compound; symmetry; case; method; remark; result; observed
Mg5ZnO6; Cmmm; at 5 gigapascals; r2SCAN meta-GGA; -; mean electron mass 0.36 electron masses; -
Hg2SSe; P3m1; (0001) plane strained biaxially by +1.2%; DFT (PBEsol); -; lowest optical phonon at the zone centre (negative if imaginary) 22.76 cm⁻¹; -
NbTaC2; P4/mmm; -; DFT (PBEsol); -; bulk modulus 334 GPa; -
PbAl2TiO6; P4/mmm; -; SCAN; -; theoretical band gap 0.63 eV; -
AuTlTe2; I-4m2; (001) plane strained biaxially by -2.25%; DFT (PBEsol); doubtful: the average over energy may be far from the value at the Fermi level itself, and can even change the other way; density of states within about 0.2 eV of the Fermi level 0.477 states/eV per atom; -
Sc3Al2N5; C2/m; ε = +1.5% along [100], all other strain components zero; DFT (PBEsol); -; "energy relative to the unstrained cell 3.129 meV/atom; uniaxial stress, positive in tension 6.874 GPa"; -
Zr2Ni2GeSi; Pmn21; -; MACE-MPA-0 (machine-learned potential); without LO-TO splitting; top optical phonon 355 cm⁻¹; -
Ti2GeSi3; C2; +1.5% [100]/[010] shear strain; DFT (PBE); -; "mean distance to the nearest neighbour 2.567 Å; shortest distance from Ge to its first shell of neighbours 2.571 Å; longest distance from Ge to its first shell of neighbours 2.848 Å"; -
HgZn3Te4; P3m1; -; DFT (PBE); -; energy of formation -0.30 eV per atom; -
HZO (HfZrO4); P-4m2; uniaxial strain ε = -1.6% along [001]; DFT (PBE); -; "energy relative to the unstrained cell 2.715 meV/atom; uniaxial stress, positive in tension -4.475 GPa"; -
dicopper oxide (Cu2O); Pn-3m; uniaxial strain ε = -1.5% along [111]; HSE06+D3(BJ); -; theoretical band gap 2.09 eV; unstrained Cu2O (cuprite, Pn-3m): band gap = 2.0 eV
AlN; Fm-3m; +0.8% biaxial strain in the (111) plane; r2SCAN meta-GGA; -; "lattice constant a 4.054 Å; density 4.087 g/cm³; mean distance to the nearest neighbour 2.027 Å; shortest distance from Al to its first shell of neighbours 2.027 Å; longest distance from Al to its first shell of neighbours 2.027 Å; strain normal to the (111) plane -0.109 %"; "unstrained AlN (hexagonal, P63mc): density = 3.25 g/cm³ (293 K); unstrained AlN (rocksalt, Fm-3m): a = 4.04 Å"
BiSbTe3; R3m; -; PBE+D3(BJ); without LO-TO splitting; top optical phonon 159 cm⁻¹; BiSbTe3 (alloy, R-3m): highest zone-centre phonon = 155.5 cm⁻¹ (Raman)
Ta5C2N3; R-3m; -; DFT (PBEsol); doubtful; density of states within about 0.2 eV of the Fermi level 0.348 states/eV per atom; -
cubic perovskite BaMoO3; -; -; DFT (PBE); -; volume 13.7 Å³ per atom; -
silicon dioxide (SiO2); C2; -; DFT (PBE); -; theoretical smallest direct gap 6.456 eV; SiO2 (P42/mnm): optical gap = 8.75 eV (single crystal, 290 K, optical absorption threshold)
NaH6TeO6F; R3; -; HSE06@PBE; -; theoretical band gap 5.48 eV; -
GeSi3; P2/m; +0.8% biaxial strain in the (001) plane; DFT (PBEsol); -; lowest optical phonon at the zone centre (negative if imaginary) 71.58 cm⁻¹; -
tantalum arsenide (TaAs); I41md; -; r2SCAN meta-GGA; -; volume 17.4 Å³ per atom; -
Cu5Co3; Im-3m; -; DFT-LDA; doubtful: it includes the strain energy of another functional's geometry; energy of formation 0.26 eV per atom; -
CuGeAl2Se5; P3m1; -; rev-vdW-DF2; -; density of states within about 0.2 eV of the Fermi level 0.387 states/eV per atom; -
YSc2AlN4; Pmm2; -; DFT (PBEsol); -; "lattice constant a 3.170 Å; lattice constant b 4.545 Å; lattice constant c 6.350 Å; density 4.752 g/cm³; mean distance to the nearest neighbour 2.197 Å"; -
Sc5InN6; P2/m; (001) plane strained biaxially by +2.4%; r2SCAN meta-GGA; -; mean electron mass 0.33 electron masses; -
BaZrS3; P63/mmc; -; DFT (PBE); -; energy of formation -1.80 eV per atom; -
ZrNiAl; P-62m; (11-20) plane strained biaxially by +1%; PET-MAD-S 1.6 (machine-learned potential); -; "energy relative to the unstrained cell 1.960 meV/atom; mean in-plane stress, positive in tension 1.989 GPa"; -
PtV2P2Br2; C2/m; uniaxial strain ε = -2% along [100]; DFT (PBE); -; "lattice constant a 12.44 Å; lattice constant b 3.505 Å; lattice constant c 6.266 Å; density 6.493 g/cm³; mean distance to the nearest neighbour 2.404 Å; shortest distance from V to its first shell of neighbours 2.292 Å"; -
Hf4CN3; Cmmm; (001) plane strained biaxially by -1%; DFT (PBE); -; "density of states within about 0.2 eV of the Fermi level 0.267 states/eV per atom; energy relative to the unstrained cell 3.996 meV/atom; mean in-plane stress, positive in tension -5.454 GPa"; -
BaSrSb4O12; P2/m; -; MACE-MPA-0 (machine-learned potential); -; lowest optical phonon at the zone centre (negative if imaginary) 63.63 cm⁻¹; -
Pd4GeSi3; Pm; -2% biaxial strain in the (010) plane; r2SCAN meta-GGA; -; "longest distance from Pd to its first shell of neighbours 2.958 Å; strain normal to the (010) plane 2.629 %"; -
GaAlP2; P3m1; -; DFT (PBE); without LO-TO splitting; top optical phonon 425 cm⁻¹; -
Fe5Co2Pt3; P4/mmm; on the lattice of Fe5Co2Ni3; DFT (PBE); -; net moment 1.57 μB per atom; -
L11 NiCu; -; -; DFT-LDA; doubtful; density of states within about 0.2 eV of the Fermi level 0.828 states/eV per atom; -